DFT results

With r²SCAN+D4, we obtain for LGSe in Pna2₁ a formation energy of -1.05 eV per atom. As measured, CaB6 (Pm-3m) has a volume of 10.21 Å³/atom (diffraction). With DFT (r2SCAN), we obtain for calcium hexaboride in Pm-3m an average volume per atom of 10.1 A^3/atom. Experimentally, AgBr (Fm-3m) has a band gap of 2.68 eV (NaCl structure, indirect, at low temperature). With an optimally tuned hybrid with spin-orbit coupling, we obtain for rock salt silver(I) bromide in Fm-3m (structure from r2SCAN relaxation) a calculated E_gap of 2.82 eV. In experiments on NiTe2 (P-3m1), a = 3.869, c = 5.308 Å (melonite, cadmium iodide type). Calculations on 1T-nickel ditelluride with DFT (PBEsol) yield a lattice constant a of 3.834 Å and a c-axis length of 5.137 Å. Experiment gives GdFe3(BO3)4 (R32) a = 9.52, c = 7.544 Å (trigonal huntite type, single crystal, 293 K, hexagonal setting, single-crystal X-ray diffraction). With r²SCAN+rVV10, we obtain for GdFe3(BO3)4 in R32 a lattice constant a of 9.557 Å and a c-axis length of 7.542 Å. Experiment gives NbIr (P4/mmm) a Young's modulus of 268 GPa (L1_0). Calculations on CuAu-type NbIr with optB86b-vdW yield a G (polycrystalline average) of 111 GPa, an isotropic Young's modulus of 293 GPa, an isotropic transverse contraction ratio of 0.321, an elastic constant C11 of 455 GPa, an elastic constant C12 of 143 GPa and an elastic constant C13 of 201 GPa. With HSE06, corrected for spin-orbit coupling, we obtain for magnesium antimonide in P-3m1 a calculated minimum direct energy gap of 1.63 eV. With PBE0, we obtain for GdIn₃ in Pm-3m a spin magnetic moment of Gd of 7.19 μB. Calculations on layered LiCoO2 in R-3m with HSE06+D3 (remark: the highest of several in any direction) yield a longitudinal-optical (LO) phonon frequency at the Brillouin zone center of 758 1/cm. With DFT (PBEsol), we obtain for MAX-phase chromium aluminum carbide a spin magnetic moment of Cr of 0.00 μB and a spin magnetic moment of C of 0.00 μB. With GLLB-SC, we obtain for Li₂MoO₃(TeO₃) in P2₁/c (structure from r2SCAN relaxation) a calculated minimum direct energy gap of 4.64 eV. Experimentally, Ni3Sn4 (C2/m) has a = 12.214, b = 4.06, c = 5.219 Å (diffraction, on the paper's own axes). Calculations on Ni₃Sn₄ in C2/m with vdW-DF3-opt2 yield a lattice constant a of 12.234 Å, a cell parameter along the b axis of 4.057 Å, a c-axis length of 5.237 Å and a β of 104.89 degrees. With DFT (PBEsol), we obtain for α-KHF2 in I4/mcm an ω_max(Γ) with LO-TO splitting of 1860 1/cm. In experiments on CaMoO4 (I41/a), the bulk modulus is 81.5 GPa (single crystal, 298 K, Reuss value from single-crystal elastic constants). With revTPSS, we obtain for scheelite-type calcium molybdate in I4₁/a a bulk modulus B of 78 GPa. Calculations on La₄FeSb₂Se₁₀ in Pbcm with HSE06+D3 (remark: D3 may have made this false; in its own antiferromagnetic order) yield a total magnetic moment per atom of 0.00 μB per atom. Calculations on half-Heusler HfPdSn with RPBE yield a calculated minimum direct energy gap of 1.28 eV.